r2SCAN+rVV10 gives C28H26CuN4O10 in #2 a Cu local moment of 0.67 μB.
r2SCAN gives RbCu(CO3)2 in R-3 a Cu local moment of 1.01 μB and an O local moment of 0.12 μB.
r2SCAN gives Nb6VGa in Pm-3 a V local moment of 1.20 μB.
r2SCAN predicts that LaY3Ag4 in P4/mmm has a La local moment of 0.07 μB.
r2SCAN gives V12Cr in #166 a Cr local moment of -0.30 μB.
r2SCAN predicts that Ni4Pd4Pt in #139 has a Ni local moment of 0.98 μB, a Pd local moment of 0.29 μB and a Pt local moment of 0.40 μB.
r2SCAN gives Zr2CrAl3 in P63/mmc a Zr local moment of -0.38 μB and a Cr local moment of 3.15 μB.
r2SCAN gives Ag3ZrF8 in Pm-3m an Ag local moment of 0.25 μB and a F local moment of 0.03 μB.
r2SCAN predicts that FeCo5 in #12 has a Fe local moment of 2.99 μB.
r2SCAN+U predicts that Sc3MoO7 in #20 has a Mo local moment of 0.51 μB.
r2SCAN+U+rVV10 gives RbTlMoBr6 in #163 a Tl local moment of -0.23 μB, a Mo local moment of 2.22 μB and a Br local moment of -0.08 μB.
r2SCAN+U gives NaYbCu2F8 in #97 an Yb local moment of -0.96 μB, a Cu local moment of 0.80 μB and a F local moment of 0.04 μB.
r2SCAN gives Cs2NaCaF6 in #225 a F local moment of 0.16 μB.
r2SCAN predicts that NiRh4Ga3 in R-3m has a Ni local moment of 0.97 μB.
r2SCAN+U predicts that KNpSn2Cl8 in #2 has a Np local moment of 3.71 μB.
r2SCAN predicts that Na3In3OsO8 in #166 has an Os local moment of 1.06 μB.
r2SCAN predicts that LuNi5 in #191 has a Lu local moment of -0.06 μB.
r2SCAN gives Ba6AuGa2N in P21/c a Ga local moment of 0.43 μB.
r2SCAN+U gives orthorhombic YMO a Mn local moment of 3.35 μB. Measurements on it find an ordered moment of 3.89 μB (for Mn, the amplitude of a sinusoidal modulation, at 1.7 K, by neutron diffraction, on a polycrystal).
r2SCAN gives Na3PuV2S6 in C2/m a Pu local moment of 4.31 μB and a V local moment of 2.03 μB.
r2SCAN gives La10RuAl3 in #194 a Ru local moment of 0.03 μB.
r2SCAN predicts that ScHfCoRh in #216 has a Sc local moment of -0.14 μB, a Hf local moment of -0.15 μB, a Co local moment of 1.45 μB and a Rh local moment of 0.31 μB.
r2SCAN gives Ca3Np2PuN6 in #12 a Np local moment of 2.58 μB and a Pu local moment of 3.92 μB.
r2SCAN predicts that LiCeGe2 in #62 has a Ce local moment of 0.99 μB.
r2SCAN predicts that BaPdRuO6 in #149 has a Ru local moment of 1.03 μB.
r2SCAN predicts that LiNpCu2P2 in #164 has a Np local moment of 3.62 μB and a P local moment of -0.04 μB.
r2SCAN+U gives Ni3RhO6 in R-3 a Ni local moment of 1.49 μB.
r2SCAN+U gives NaCeIn2I6 in #146 a Ce local moment of 1.03 μB.
r2SCAN predicts that Ce2NiSe4 in #11 has a Ni local moment of -0.58 μB.
r2SCAN+rVV10 predicts that Cs2LiCeAt6 in Fm-3m has a Ce local moment of 1.04 μB.
r2SCAN+rVV10 predicts that Tl4CeY3S8 in #166 has a Ce local moment of 0.99 μB.
r2SCAN+rVV10 gives rhenium pentabromide in #2 a Re local moment of 1.33 μB.